Compound, Space group, System, Theory, Remark, Result, experiment
CuF3, C2/m, -1.6% biaxial strain in the (001) plane, r2SCAN+D3(BJ), -, highest spin moment of any atom 1.206 μB; strain energy per atom 3.034 meV atom⁻¹; avg. in-plane stress (+ = tension) -2.564 GPa, -
cubic RhMnTiGe, F-43m, fixed TiMnRhSn cell, r²SCAN, doubtful, highest spin moment of any atom 3.434 μB, -
tetragonal MoKCs2BrF5, I4mm, -, M08-HX, -, highest spin moment of any atom 2.608 μB, -
orthorhombic Mn3HgSTe3, Amm2, -, HSE06, not the ground state, highest spin moment of any atom 4.661 μB, -
trigonal Mn2ZrO6, P-31m, at p = 5 GPa, GGA-PBEsol, not the ground state, highest spin moment of any atom 2.473 μB, -
trigonal HgMnS2, P3m1, fixed CdHgS2 cell, r²SCAN, -, highest spin moment of any atom 4.516 μB, -
tetragonal MnSr2O2F2, I4/mmm, -, r²SCAN, "not the ground state; doubtful: the run may have ended in a false, metastable or unconverged electronic or spin state", highest spin moment of any atom 2.804 μB, -
tetragonal O (oxygen), P4_2/mnm, -, LDA, -, highest spin moment of any atom 0.577 μB, -
trigonal Mn2Cd2SeTe3, P3m1, fixed Cd2Zn2SeTe3 cell, r²SCAN, -, highest spin moment of any atom 4.531 μB, -
tetragonal Mo2BaO4, I4_1/amd, fixed CaMo2O4 cell, WC, -, highest spin moment of any atom 1.343 μB, -
trigonal MnBaCs2Br6, P-3m1, -, GGA-PBEsol, -, highest spin moment of any atom 4.480 μB, -
Li3UO4, I4/mmm, +1% uniaxial strain along [100], PBEsol+SOC, -, highest spin moment of any atom 0.890 μB; maximum absolute site-resolved orbital moment m_orb 1.176 μB, -
hexagonal MnCN2 (manganese carbodiimide), P-6m2, fixed FeCN2 cell, HSE06, -, highest spin moment of any atom 4.407 μB, -
rhombohedral PrKS2, R-3m, -, r2SCAN+SOC, -, highest spin moment of any atom 1.858 μB; maximum absolute site-resolved orbital moment m_orb 0.383 μB, -
orthorhombic VCa2O3, Immm, -, r²SCAN, -, highest spin moment of any atom 2.335 μB, -
Cs2PuCl6, P-3m1, +2.4% biaxial strain in the (11-20) plane, LDA+U, -, highest spin moment of any atom 4.003 μB, -
monoclinic GaMoOBr4, C2, -, HSE06, -, highest spin moment of any atom 0.523 μB, -
rhombohedral MnNa3H6, R-3, "(11-20) in-plane biaxial strain of -3.6%, no out-of-plane cell relaxation", PBEsol+SOC, -, highest spin moment of any atom 2.084 μB; maximum absolute site-resolved orbital moment m_orb 0.080 μB, -
monoclinic ZnMnCl2, C2/m, -, HSE06, doubtful: it relaxed to a cell whose proportions differ from the given one's by over 8%, highest spin moment of any atom 4.614 μB, -
monoclinic VMg2O4, C2/m, -, HSE06, -, highest spin moment of any atom 0.857 μB, -
trigonal MoNbSe2Te2, P3m1, -, HSE12s, -, highest spin moment of any atom 0.683 μB, -
rhombohedral RuLaSrBaO6, R3, -, LDA, not the ground state, highest spin moment of any atom 1.872 μB, -
tetragonal InMn2AgTe4, I-42m, (001)-plane biaxial strain: +1.5%, mBJ, -, highest spin moment of any atom 4.184 μB, -
Fe2CuAl3, P4/mmm, -, r²SCAN, "doubtful: the run may have ended in a false, metastable or unconverged electronic or spin state", highest spin moment of any atom 0.000 μB, -
cubic Pd7Mn, Fm-3m, -, HSE06, not the ground state, highest spin moment of any atom 4.498 μB; Poisson's ratio from the Hill-averaged bulk and shear moduli 0.349; polycrystalline longitudinal sound velocity 4.630 km s⁻¹; shear sound speed (polycrystalline) 2.229 km s⁻¹; θ_D^el 302.4 K, -
orthorhombic BiCdEuK2Sb, I2_12_12_1, -, HSE06, -, highest spin moment of any atom 6.968 μB, -
RbCrSe2, R3m, -, GGA-PBEsol, -, highest spin moment of any atom 2.977 μB, -
orthorhombic HgMn3S3Te, Pmm2, fixed Mg3HgS3Te cell, HLE17, -, highest spin moment of any atom 4.568 μB, -
orthorhombic FeO (iron(II) oxide), Cmc2_1, fixed MnO cell, HSE12s, doubtful: it relaxed to a cell whose proportions differ from the given one's by over 8%, highest spin moment of any atom 3.535 μB, "FeO (Fm-3m): ordered moment 4.03 μB (for Fe, for the composition Fe₀.₉₉O, at 8 K, by neutron diffraction, on a powder)"
monoclinic VMn2O4, C2/m, -, rMS-RPBEl, not the ground state, highest spin moment of any atom 4.304 μB, -
rhombohedral CrSiTe3 (chromium silicon telluride), R-3, uniaxially strained by +1.6% along [1-100], LDA, -, highest spin moment of any atom 3.526 μB, "unstrained CrSiTe3 (layered rhombohedral, R-3): ordered moment 2.86 μB (single crystal, for Cr, 2 K, dc magnetization)"
triclinic CuCs3F6, P-1, -, HISS, -, highest spin moment of any atom 1.354 μB, -